First-principles data

Within LDA, B₂NP in P-6m2, no. 187 is found to have a cell volume per atom of 12 A^3/atom.

Within r²SCAN, ZrSiC₂ in Pm, no. 6 (remark: doubtful) is found to have a CBM effective mass of 1.28 m0.

Li6SiMoO8 in Pm (-1.5% biaxial strain in the (001) plane) was studied in PBE, where its longest Si–X distance (X = first-shell neighbor) equals 1.665 angstrom and its strain component in the direction normal to (001) equals 0.993 %.

MgZnO2 in Pmn21 was studied in WC, where its cell volume per atom equals 12 A^3/atom.

Within PBEsol, ordered Sc₀.₈Al₀.₂N in C2/m, no. 12 (remark: doubtful: the gap is so narrow that the bands may be crossed or inverted) is found to have a calculated bandgap energy of 0.1 eV.

Within LDA, VNbO₄ in P-6m2, no. 187 is found to have a net magnetization of 0.0 μB per atom.

Within PET-OMAD-S (machine-learned potential), Zn7SSe6 in Imm2 is found to have a cell volume per atom of 22 A^3/atom.

Within GW (G0W0 from PBE), 2H-SnS2 in P-3m1 (+0.5% uniaxial strain along [1-100]) is found to have a calculated E_g^dir of 2.532 eV. Measurements on unstrained SnS2 (CdI2 type (C6), P-3m1) find a smallest direct gap of 2.88 eV (direct transition, optical absorption).

PbHgSe₂ in P4mm, no. 99 (at p = 2 GPa) was studied in PBE, where its calculated bandgap energy equals 0.0 eV.

Within PBE, silica in Pna2₁, no. 33 is found to have a cell volume per atom of 15 A^3/atom. In experiments on SiO2 (P3121), the volume is 12.58 Å³/atom (diffraction).

Within vdW-DF-C09, Sn₂Ni₃Pt₃ in P-4m2, no. 115 (lattice fixed to that of Pt₃Ni₃Pb₂) is found to have a calculated bandgap energy of 0.0 eV.

Within r²SCAN, Ag₇LiO₄ in R-3m, no. 166 is found to have an E_f of -0.4 eV per atom.

Al₃NP₂ in P3m1, no. 156 was studied in revPBE, where its lowest zone-center optical phonon frequency (negative if imaginary) equals 94.94 cm-1.

Within LDA (VWN), InGaAsBi in Pmm2, no. 25 (lattice fixed to that of InGaAsSb) is found to have a calculated bandgap energy of 0.0 eV.

hexagonal GaInO₃ in P6₃/mmc, no. 194 was studied in PET-MAD-S 1.6 (machine-learned potential), where its lowest zone-center optical phonon frequency (negative if imaginary) equals 88.34 cm-1.

Ge8SSe7 in Pm (-1.2% uniaxial strain along [010]) was studied in rev-vdW-DF2, where its cell volume per atom equals 23 A^3/atom.

Hf3N4 in Fd-3m was studied in HSE06@PBE, where its calculated bandgap energy equals 2.0 eV. Experimentally, Hf3N4 (cubic (c-Hf3N4), I-43d) has a band gap of 1.8 eV.

Ga₃AlAs₂Bi₂ in Pm, no. 6 (-1% (001) biaxial strain) was studied in PBE, where its unit-cell parameter a equals 7.377 angstrom, its b equals 4.258 angstrom, its c equals 7.538 angstrom, its D_calc equals 5.965 g cm⁻³, its average nearest-neighbor distance ⟨d_NN⟩ equals 2.565 angstrom and its shortest center-to-vertex distance in the Al coordination polyhedron equals 2.554 angstrom.

Within PBEsol, Ti₂NbHfO₈ in Cm, no. 8 (remark: doubtful) is found to have a D(E) averaged from about 0.4 eV below to about 0.4 eV above E_F of 0.346 states/eV per atom.

Al₃B₃N₅P in P3m1, no. 156 was studied in SCAN (remark: doubtful: it includes the strain energy of another functional's geometry), where its E_f equals -0.5 eV per atom.

ordered Zr₀.₂Ti₀.₈N in I4/m, no. 87 (-1% (001) biaxial strain) was studied in MACE-MPA-0 (machine-learned potential), where its cell volume per atom equals 10 A^3/atom.

Within PBE, PdFe₄ in I4/mmm, no. 139 is found to have a D_calc of 8.644 g cm⁻³, an average nearest-neighbor distance ⟨d_NN⟩ of 2.509 angstrom, a unit-cell parameter a of 2.887 angstrom, a c of 15.20 angstrom and an average of the 12 shortest interatomic distances from the Pd site of 2.729 angstrom.

FeZrBa₂O₆ in Fm-3m, no. 225 (at p = 6 GPa) was studied in PBEsol, where its net magnetization equals 0.2 μB per atom.

MnMgO₃ in I4/mcm, no. 140 was studied in RPBE (remark: doubtful: it includes the strain energy of another functional's geometry), where its E_f equals -1.9 eV per atom.